Task: estimate the r2SCAN+U result for Sr2NiRhO6 (Fm-3m, No. 225).
Answer: atomic volume 12.0 Å³/atom

Task: estimate the r2SCAN+U result for CrAmTeO6 (P-31c, No. 163).
Answer: atomic volume 13.0 Å³/atom

Q: What does r²SCAN give for YScCSe (P-3m1)?
A: The atomic volume is 18.3 Å³/atom.

Q: What does r²SCAN give for PdIn5 (Pmma, No. 51)?
A: The atomic volume is 23.5 Å³/atom.

Q: What does r2SCAN+rVV10 give for Ca3SnSe4 (Cmmm, No. 65)?
A: The atomic volume is 26.3 Å³/atom.

Q: What does r2SCAN+rVV10 give for Cs3YSc2Se6 (C2/m)?
A: The atomic volume is 29.8 Å³/atom.

Task: estimate the r²SCAN result for La2MnCo3As4 (P-4m2, No. 115).
Answer: atomic volume 17.6 Å³/atom

Q: What does r²SCAN give for Sr4MgAg3 (Pmm2, No. 25)?
A: The atomic volume is 33.4 Å³/atom.

Task: estimate the r²SCAN result for Cs2NaSnOF5 (I4mm, No. 107).
Answer: atomic volume 18.0 Å³/atom

Task: estimate the r2SCAN+rVV10 result for KTlSe3 (Cmc2_1, No. 36).
Answer: atomic volume 29.1 Å³/atom

Q: What does r2SCAN+rVV10 give for Cs2Li2TiTe4 (C222, No. 21)?
A: The atomic volume is 35.9 Å³/atom.

Q: What does r²SCAN give for Ca2Rh2Ga3 (C2/m, No. 12)?
A: The atomic volume is 19.4 Å³/atom.

Task: estimate the r²SCAN result for Na2GeOSe2 (Cmc2_1, No. 36).
Answer: atomic volume 23.0 Å³/atom

Q: What does r2SCAN+rVV10 give for C2H10F7N2Ta (C2/c, No. 15)?
A: The atomic volume is 9.1 Å³/atom.
In the lab, it shows a volume of 9.46 Å³/atom (100 K, diffraction).

Task: estimate the r²SCAN result for CaAgAsO4 (I-4, No. 82).
Answer: atomic volume 17.7 Å³/atom

Q: What does r²SCAN give for Y2Sc4In3C3 (C2/c, No. 15)?
A: The atomic volume is 19.6 Å³/atom.

Q: What does r²SCAN give for Ca8H2As4O (I4/mmm)?
A: The atomic volume is 21.3 Å³/atom.

Q: What does r²SCAN give for CeTm4N5 (I4/m, No. 87)?
A: The atomic volume is 14.2 Å³/atom.

Task: estimate the r²SCAN result for SrPd2GaAs (P4/nmm, No. 129).
Answer: atomic volume 19.8 Å³/atom

Q: What does r²SCAN give for Ge13Si16P3 (P1, No. 1)?
A: The atomic volume is 20.8 Å³/atom.

Q: What does r²SCAN give for Y4MgAu5 (P4/mmm)?
A: The atomic volume is 22.0 Å³/atom.

Q: What does r2SCAN+rVV10 give for KNa4I5 (Immm, No. 71)?
A: The atomic volume is 34.9 Å³/atom.

Q: What does r²SCAN give for SrYAlS4 (P2_1/m, No. 11)?
A: The atomic volume is 23.7 Å³/atom.

Q: What does r²SCAN give for Mg2Pt5ZnB2 (P4/mbm, No. 127)?
A: The atomic volume is 13.5 Å³/atom.